Simulation summary

PBE+U predicts that YCuV3O8 (P3m1) has a unit-cell edge length a of 5.914 Å and a lattice parameter c of 5.084 Å.
PBE+D3(BJ) gives NbSnSe2Te2 (P2/m) (-4.5% biaxial strain in the (001) plane) a unit-cell edge length a of 5.842 Å, a unit-cell parameter b of 3.509 Å, a lattice parameter c of 7.260 Å, a density of 6.975 g/cm^3, a mean nearest-neighbour distance of 2.675 Å and a shortest Te nearest-neighbour distance of 2.778 Å.
DFT-PBE predicts that KFeSe2 (C2/c) (+3% biaxial strain in the (001) plane) (remark: not the ground state) has a unit-cell edge length a of 7.557 Å, a unit-cell parameter b of 12.04 Å, a lattice parameter c of 5.551 Å, a density of 3.608 g/cm^3, a mean nearest-neighbour distance of 2.614 Å and a shortest K nearest-neighbour distance of 3.452 Å.
DFT-PBEsol gives PtPb4 (P4/nbm) (at 3 GPa) a unit-cell edge length a of 6.640 Å, a lattice parameter c of 5.751 Å, a density of 13.41 g/cm^3, a mean nearest-neighbour distance of 2.869 Å, a shortest Pb nearest-neighbour distance of 2.869 Å and a maximum first-shell bond length around lead of 3.692 Å. Experiment gives PtPb4 (D1d, P4/nbm) at ambient pressure a = 6.65, c = 5.97 Å.
DFT-PBEsol predicts that Ba3Mo2O7 (I4/mmm) has a unit-cell edge length a of 4.021 Å, a lattice parameter c of 21.25 Å, a density of 6.922 g/cm^3, a mean nearest-neighbour distance of 2.189 Å, a shortest Mo nearest-neighbour distance of 1.988 Å and a maximum first-shell bond length around molybdenum of 2.034 Å.
DFT-PBEsol gives In2GaPAs2 (P3m1) a unit-cell edge length a of 4.155 Å, a lattice parameter c of 10.20 Å, a density of 5.228 g/cm^3 and a mean nearest-neighbour distance of 2.493 Å.
DFT-PBE predicts that MnCoPtPd (Pmm2) (-1% uniaxial strain along [100]) has a unit-cell edge length a of 2.723 Å, a unit-cell parameter b of 3.722 Å, a lattice parameter c of 5.482 Å, a density of 12.42 g/cm^3, a mean nearest-neighbour distance of 2.670 Å and a shortest Mn nearest-neighbour distance of 2.691 Å.
DFT-PBE gives rhombohedral BaTiO3 (-3% biaxial strain in the (0001) plane) a unit-cell edge length a of 5.576 Å, a lattice parameter c of 7.163 Å, a density of 6.023 g/cm^3, a mean nearest-neighbour distance of 2.061 Å, a shortest O nearest-neighbour distance of 1.878 Å and a maximum first-shell bond length around oxygen of 1.878 Å. In experiments on unstrained BaTiO3 (P4mm), the density is 5.9 g/cm³. In experiments on unstrained BaTiO3 (R3m), a = 5.655, c = 6.955 Å (diffraction).
DFT-PBE predicts that Ni3PSn2Cl (R3m) (+2% uniaxial strain along [11-20]) has a unit-cell edge length a of 5.507 Å, a lattice parameter c of 13.51 Å, a density of 6.653 g/cm^3, a mean nearest-neighbour distance of 2.331 Å, a shortest Sn nearest-neighbour distance of 2.646 Å and a maximum first-shell bond length around tin of 3.311 Å.
DFT-PBE predicts that AuAg2In (Fm-3m) (at 3 GPa) has a unit-cell edge length a of 6.658 Å, a density of 11.87 g/cm^3, a mean nearest-neighbour distance of 2.883 Å, a shortest Ag nearest-neighbour distance of 2.883 Å, a maximum first-shell bond length around silver of 2.883 Å and a (V − V0)/V0 of -3.047 %.
DFT-PBEsol predicts that ordered In0.5Ga0.5Se0.5Te0.5 (Cm) (-0.5% biaxial strain in the (100) plane) has a unit-cell edge length a of 17.83 Å, a unit-cell parameter b of 4.131 Å, a lattice parameter c of 8.184 Å, a density of 6.638 g/cm^3, a mean nearest-neighbour distance of 2.819 Å and a shortest Ga nearest-neighbour distance of 2.755 Å.
PBE+D3(BJ) predicts that SbVS4 (P3m1) has a unit-cell edge length a of 3.468 Å, a lattice parameter c of 11.45 Å, a density of 4.190 g/cm^3, a mean nearest-neighbour distance of 2.495 Å, a shortest Sb nearest-neighbour distance of 2.585 Å and a maximum first-shell bond length around antimony of 2.586 Å.
PBE+U predicts that Li4Sc3Mn3O12 (F222) has a unit-cell edge length a of 5.735 Å, a unit-cell parameter b of 9.493 Å and a lattice parameter c of 17.23 Å.
DFT-PBE predicts that ordered CdSe0.5Te0.5 (P-6m2) (at 4.5 GPa) has a unit-cell edge length a of 4.082 Å, a lattice parameter c of 6.796 Å, a density of 7.305 g/cm^3, a mean nearest-neighbour distance of 2.879 Å, a shortest Te nearest-neighbour distance of 2.960 Å and a maximum first-shell bond length around tellurium of 2.960 Å.
DFT-PBEsol gives NbCo (Pm-3m) (+0.5% uniaxial strain along [111]) a unit-cell edge length a of 3.036 Å, a density of 9.011 g/cm^3, a mean nearest-neighbour distance of 2.625 Å, a shortest Nb nearest-neighbour distance of 2.625 Å, a maximum first-shell bond length around niobium of 2.641 Å and a mean strain normal to the load axis of -0.190 %.
DFT-PBE predicts that HfZrSiGeO8 (I-4m2) (+1.5% uniaxial strain along [110]) has a unit-cell edge length a of 6.724 Å, a lattice parameter c of 6.149 Å, a density of 5.955 g/cm^3, a mean nearest-neighbour distance of 1.777 Å, a shortest O nearest-neighbour distance of 1.650 Å and a maximum first-shell bond length around oxygen of 1.755 Å.
DFT-PBEsol predicts that a 2D sheet of ordered Sn0.5Ge0.5SSe has a unit-cell edge length a of 3.606 Å, a unit-cell parameter b of 6.258 Å, a mean nearest-neighbour distance of 2.505 Å and a separation of the outermost nuclei along the surface normal of 3.012 Å.
DFT-PBEsol gives SrBiO2I (Cmcm) (+1% biaxial strain in the (010) plane) a unit-cell edge length a of 5.917 Å, a unit-cell parameter b of 13.26 Å, a lattice parameter c of 5.800 Å, a density of 6.647 g/cm^3, a mean nearest-neighbour distance of 2.539 Å and a shortest I nearest-neighbour distance of 3.523 Å. Experimentally, SrBiO2I (Cmcm) has a = 5.872, b = 13.534, c = 5.736 Å (diffraction, on the paper's own axes).
DFT-PBE predicts that w-AlN (+1.6% uniaxial strain along [0001]) has a unit-cell edge length a of 3.127 Å, a lattice parameter c of 5.108 Å, a density of 3.147 g/cm^3, a mean nearest-neighbour distance of 1.909 Å, a shortest N nearest-neighbour distance of 1.909 Å and a maximum first-shell bond length around nitrogen of 1.932 Å. Experiment gives unstrained AlN (P63mc) a = 3.111, c = 4.98 Å and a density of 3.3 g/cm³ (ceramic, 99% purity).
PBE+U gives Sr11Gd3In3As12 (R3) a unit-cell edge length a of 13.12 Å and a lattice parameter c of 16.86 Å.
DFT-PBE predicts that ordered Hf0.75Zr0.25O2 (P-4m2) (-1.2% biaxial strain in the (001) plane) has a unit-cell edge length a of 3.554 Å, a lattice parameter c of 10.54 Å, a density of 9.413 g/cm^3, a mean nearest-neighbour distance of 2.056 Å, a shortest Hf nearest-neighbour distance of 2.053 Å and a relative change in the (001) interplanar spacing of 0.543 %.
DFT-PBEsol gives TiTaGeSi3 (C2) (at 3 GPa) a unit-cell edge length a of 4.791 Å, a unit-cell parameter b of 8.262 Å, a lattice parameter c of 4.923 Å, a density of 7.519 g/cm^3, a mean nearest-neighbour distance of 2.543 Å and a shortest Ta nearest-neighbour distance of 2.577 Å.
DFT (LDA) predicts that WTeMo2O12 (Imm2) has a unit-cell edge length a of 7.518 Å, a unit-cell parameter b of 7.522 Å, a lattice parameter c of 7.607 Å, a density of 5.367 g/cm^3 and a mean nearest-neighbour distance of 1.852 Å.
DFT-PBEsol gives TiWNS (P-6m2) a unit-cell edge length a of 3.180 Å, a lattice parameter c of 11.16 Å, a density of 9.435 g/cm^3 and a mean nearest-neighbour distance of 2.210 Å.
DFT-PBE predicts that MgAg4Cd2Sn (R-3m) (-1% uniaxial strain along [0001]) has a unit-cell edge length a of 4.814 Å, a lattice parameter c of 23.80 Å, a density of 8.338 g/cm^3, a mean nearest-neighbour distance of 2.879 Å, a shortest Sn nearest-neighbour distance of 2.982 Å and a maximum first-shell bond length around tin of 3.002 Å.
rev-vdW-DF2 gives WHfS4 (P-6m2) (+0.8% biaxial strain in the (0001) plane) a unit-cell edge length a of 3.363 Å, a lattice parameter c of 12.27 Å, a density of 6.782 g/cm^3, a mean nearest-neighbour distance of 2.491 Å, a shortest W nearest-neighbour distance of 2.461 Å and a maximum first-shell bond length around tungsten of 2.461 Å.
DFT (r2SCAN) gives rutile (TiO2) (+0.5% biaxial strain in the (001) plane) a unit-cell edge length a of 4.620 Å, a lattice parameter c of 2.944 Å, a density of 4.221 g/cm^3, a mean nearest-neighbour distance of 1.948 Å, a shortest O nearest-neighbour distance of 1.948 Å and a maximum first-shell bond length around oxygen of 1.992 Å. As measured, unstrained TiO2 (rutile, P42/mnm) has a = 4.592 Å (ceramic, XRD) and a density of 4.25 g/cm³.
rev-vdW-DF2 gives WTiSeTe3 (P3m1) (at 3 GPa) a unit-cell edge length a of 3.525 Å, a lattice parameter c of 13.02 Å, a density of 8.220 g/cm^3, a mean nearest-neighbour distance of 2.668 Å, a shortest Te nearest-neighbour distance of 2.725 Å and a maximum first-shell bond length around tellurium of 2.767 Å.
DFT-PBEsol gives ordered W0.75Mo0.25C (Imm2) (+1.5% uniaxial strain along [100]) a unit-cell edge length a of 2.942 Å, a unit-cell parameter b of 11.26 Å, a lattice parameter c of 4.991 Å, a density of 13.96 g/cm^3, a mean nearest-neighbour distance of 2.184 Å and a shortest C nearest-neighbour distance of 2.179 Å.
DFT-PBEsol predicts that Pt2Pd2GeSi3 (Pm) (-2.25% uniaxial strain along [010]) has a unit-cell edge length a of 5.644 Å, a unit-cell parameter b of 3.490 Å, a lattice parameter c of 6.085 Å, a density of 10.53 g/cm^3, a mean nearest-neighbour distance of 2.445 Å and a shortest Pt nearest-neighbour distance of 2.409 Å.
DFT-PBEsol predicts that CoAl7 (P2/m) (+3% biaxial strain in the (001) plane) has a unit-cell edge length a of 4.860 Å, a unit-cell parameter b of 2.891 Å, a lattice parameter c of 8.697 Å, a density of 3.367 g/cm^3, a mean nearest-neighbour distance of 2.644 Å and a shortest Al nearest-neighbour distance of 2.559 Å.
DFT-PBE gives scheelite-type CaMoO4 a unit-cell edge length a of 5.289 Å, a lattice parameter c of 11.57 Å, a density of 4.103 g/cm^3 and a mean nearest-neighbour distance of 1.903 Å. Measurements on it find a = 5.24, c = 11.46 Å (H0_4) and a density of 4.255 g/cm³ (single crystal, 298 K).